Ba3Ge6O9N4 (space group P3) (gap: HSE06, wavelength: 589, thickness: 500) was studied in r²SCAN, where its theoretical Kane energy of the transition across the least direct gap equals 0.17 eV. BaO<sub>3</sub>Si (space group P-1) was studied in r²SCAN, where its volume equals 16 Å³/atom. Within r2SCAN+rVV10, the (01-12) facet of Al<sub>2</sub>C<sub>3</sub>Nb<sub>5</sub> (space group R-3m) is found to have a surface energy of 2.4 J/m2. AsInSr (space group P4/nmm) was studied in r2SCAN+rVV10, where its bulk modulus equals 37 GPa. Within r²SCAN, the (310) facet of O<sub>4</sub>ThTi (space group I4<sub>1</sub>/amd) is found to have a surface energy of 1.0 J/m2. Within r²SCAN, BeC<sub>2</sub>Lu<sub>2</sub> (space group I4/mmm) is found to have a share of the positive part of the expansion at 300 K that modes with a negative Grüneisen parameter cancel, by r2SCAN of 5 % and a mean linear thermal expansion at 300 K in the full quasi-harmonic approximation by r2SCAN of 6.9 10⁻⁶/K. Within r2SCANh, of the electrons alone, at long wavelengths, NaS<sub>5</sub>Ta (space group P2<sub>1</sub>/c) is found to have a birefringence of 0.511 and a refractive index of 2.380. In2Ti5N3 (space group R-3m) was studied in phonons alone in r2SCAN, at 300 K, where its mean free path of electrons at 300 K in r2SCAN, with any correction for spin-orbit coupling equals 3.7 nm and its phonon-limited resistivity at 300 K in r2SCAN, with any correction for spin-orbit coupling equals 59.30 μΩ cm. B<sub>4</sub>Fe<sub>3</sub>NdO<sub>12</sub> (space group R32) was studied in r2SCAN+U (remark: without scattering by spins), where its lattice thermal conductivity along a at 300 K by the Boltzmann equation in r2SCAN+U equals 3.53 W/(m K), its lattice thermal conductivity along b at 300 K by the Boltzmann equation in r2SCAN+U equals 3.53 W/(m K), its lattice thermal conductivity along c at 300 K by the Boltzmann equation in r2SCAN+U equals 4.11 W/(m K), its lattice thermal conductivity in its best direction at 300 K by the Boltzmann equation in r2SCAN+U equals 4.11 W/(m K) and its mean lattice thermal conductivity with one isotope of each element at 300 K by the Boltzmann equation in r2SCAN+U equals 3.77 W/(m K). La2Zn2O5 (space group Pnma) was studied in HSE, where its volume equals 14 Å³/atom. Within r²SCAN, Bi<sub>4</sub>CaTi<sub>3</sub> (space group Fmmm) is found to have a shear modulus of 40 GPa and a Young's modulus of 98 GPa. Within r2SCAN+U, FeMg<sub>30</sub>O<sub>32</sub>Pb (space group P4/mmm) is found to have a net moment of 0.0 μB/atom. Within HSE, O<sub>4</sub>PrV (space group I4<sub>1</sub>/amd) (remark: 4f levels left out) is found to have a theoretical band gap of 4.5 eV. When it is measured, the band gap is 3.06 eV (optical absorption). HgIrLa<sub>4</sub> (space group F-43m) was studied in r²SCAN, where its energy of formation equals -0.6 eV/atom. C<sub>2</sub>MoTi (space group R-3m) was studied in r²SCAN, where its bulk modulus equals 310 GPa. NdSb3Te6 (space group P21/m) was studied in HSE06+D3 (remark: 4f levels left out), where its theoretical band gap equals 0.7 eV. GeO<sub>5</sub>Sc<sub>2</sub> (space group C2/c) (gap: G0W0) was studied in G0W0@r2SCAN, where its theoretical least direct gap by G0W0, before the exciton equals 6.94 eV. Within r²SCAN, the (111) facet of L21 GeMnPd<sub>2</sub> is found to have a surface energy of 1.3 J/m2. Within r²SCAN, Ga<sub>3</sub>LaPt (space group I4mm) is found to have a net moment of 0.0 μB/atom. RhB (space group P63/mmc) was studied in r²SCAN, where its density equals 9.34 g/cm³, its energy above competing phases equals -64 meV/atom, its cohesive energy equals 6.23 eV/atom and its states at Fermi level equals 0.13 per eV per atom. Within r²SCAN, BaO<sub>4</sub>S (space group Pnma) is found to have a lattice thermal conductivity in its best direction at 300 K by the Boltzmann equation in r2SCAN of 0.93 W/(m K) and a rise in the lattice thermal conductivity in r2SCAN at 300 K with one isotope of each element of 0.22 %. LaMnPN (space group P4/nmm) was studied in r²SCAN, where its shear modulus equals 26 GPa and its Young's modulus equals 66 GPa. LaPd<sub>6</sub>Sn<sub>4</sub> (space group P-6m2) was studied in the RPA on formation and cohesion (on r2SCAN's orbitals) (remark: from white Sn), where its formation energy by the RPA equals -0.74 eV per atom. α-Bi2O2(SeO3) (space group Aem2) was studied in Boltzmann equation in r2SCAN+rVV10, where its mean width of the phonons, as a share of their frequency, at 300 K by the Boltzmann equation in r2SCAN equals 12.19 %. Within r2SCAN+rVV10, RhY (space group Cmcm) is found to have an energy of formation of -0.8 eV/atom. Measurements on RhY (Pm-3m) find a formation enthalpy of -152 kJ/mol (298 K, high temperature calorimetry). Within r²SCAN, the (411) facet of Mn (space group Im-3m) is found to have a surface energy of 1.8 J/m2. CaCuO<sub>7</sub>V<sub>2</sub> (space group P2<sub>1</sub>/c) was studied in r2SCAN+U, where its net moment equals 0.0 μB/atom. Within HSE, Al<sub>3</sub>CuSb<sub>2</sub>Se<sub>2</sub> (space group P-4m2) is found to have a lattice thermal conductivity in its best direction at 300 K by the Boltzmann equation in HSE06 of 8.65 W/(m K). Within r²SCAN, BaMn<sub>3</sub>O<sub>6</sub> (space group C2/m) (remark: the magnetic order is undecided) is found to have a net moment of 0.4 μB/atom. Within r²SCAN, Ba<sub>3</sub>LaO<sub>4</sub> (space group C2/m) is found to have a bulk modulus of 84 GPa. Within r²SCAN, AsKO<sub>6</sub>Te (space group P312) is found to have an electronic permittivity by r2SCAN of 2.94. Mg<sub>3</sub>O<sub>12</sub>Si<sub>4</sub> (space group Cc) was studied in r2SCAN+rVV10, where its net moment equals 0.0 μB/atom.